formula & symmetry & case & functional & remark & highest zone-center phonon [cm⁻¹] & experiment \\
\hline
SnHgS₂ & Pm & - & LDA & without LO-TO splitting & 221 & - \\
HgS (mercury sulfide) & P3₂21 & same cell size and shape as HgSe & PET-OMat-S (machine-learned potential) & without LO-TO splitting & 339 & unstrained HgS (cinnabar, P3121): highest zone-centre phonon 347.6 cm⁻¹ (powder, Raman spectroscopy) \\
ZrSSe & - & two-dimensional crystal, +1% in-plane biaxial strain & PBEsol & without LO-TO splitting & 313 & - \\
zinc-blende ZnO & - & +1.5% biaxial strain parallel to (111) & LDA & without LO-TO splitting & 389 & unstrained ZnO (P63mc): highest zone-centre phonon 551.7 cm⁻¹ (single crystal, 10 K, inelastic neutron scattering) \\
alpha-gallium oxide & - & - & LDA & without LO-TO splitting & 694 & Ga2O3 (corundum, R-3c): highest zone-centre phonon 686.7 cm⁻¹ (film, Raman scattering) \\
Ba3SrO2Br4 & Cm & - & MACE-MPA-0 (machine-learned potential) & without LO-TO splitting & 416 & - \\
Mg₂CoAg & P4/mmm & - & PET-OMat-S (machine-learned potential) & without LO-TO splitting & 309 & - \\
Ga₂Al₃Sb₄As & Imm2 & - & MACE-MPA-0 (machine-learned potential) & without LO-TO splitting & 302 & - \\
tetragonal bismuth oxychloride & - & +2% [001] uniaxial strain, lateral dimensions fixed & PBE+D3(BJ) & without LO-TO splitting & 466 & - \\
SrNbO₂Te & P4/mmm & - & MACE-MPA-0 (machine-learned potential) & without LO-TO splitting & 286 & - \\
InBP2 & P-4m2 & +3% biaxial strain in the (001) plane, other dimensions held & PBE+D4 & without LO-TO splitting & 608 & - \\
GeSiN₂O & Cm & -0.75% biaxial strain parallel to (100) & PBEsol & without LO-TO splitting & 977 & - \\
NbP (niobium phosphide) & I4₁md & -0.75% biaxial strain parallel to (100) & PBEsol & without LO-TO splitting & 397 & unstrained NbP (I41md): highest zone-centre phonon 391 cm⁻¹ (single crystal, Raman at room temperature) \\
Zn₂SeTe & R3m & - & PBEsol & without LO-TO splitting & 212 & - \\
Ga₄P₂AsSb & I4̄ & - & PET-MAD-S 1.6+D3(BJ) (machine-learned potential) & without LO-TO splitting & 359 & - \\
CdCuO₂ & P4/mmm & - & CHGNet 0.3.0 (machine-learned potential) & without LO-TO splitting & 451 & - \\